Q: What does PET-OMat-S (machine-learned potential) give for AlBNP in #156 (-2% (0001) biaxial strain)?
A: The volume per atom is 11 Å3/atom.

Experimentally, unstrained SnO2 (P42/mnm) has a volume of 11.91 Å³/atom (diffraction).
Q: What does PET-OMat-S (machine-learned potential) give for rutile SnO₂ (uniaxial [001] strain of -1%)?
A: The volume per atom is 13 Å3/atom.

Task: estimate the GGA-PBE result for Mo2Ni in Fm-3m.
Answer: volume per atom 16 Å3/atom

When MgH2 (P42/mnm) is measured, the volume is 10.27 Å³/atom (diffraction).
Q: What does GGA-PBE give for α-PbO2-type MgH₂?
A: The volume per atom is 10 Å3/atom.

Task: estimate the PBE+D3(BJ) result for BiSb3Te6 in Cm.
Answer: volume per atom 32 Å3/atom

Q: What does PET-OMat-S (machine-learned potential) give for AlIn₂P₂Sb in #107?
A: The volume per atom is 24 Å3/atom.

Task: estimate the PBE+U result for Sn3STe2 in P-3m1.
Answer: volume per atom 30 Å3/atom

Q: What does GFN1-xTB (tight binding) give for zincblende AlP (uniaxial [110] strain of -3%)?
A: The volume per atom is 21 Å3/atom.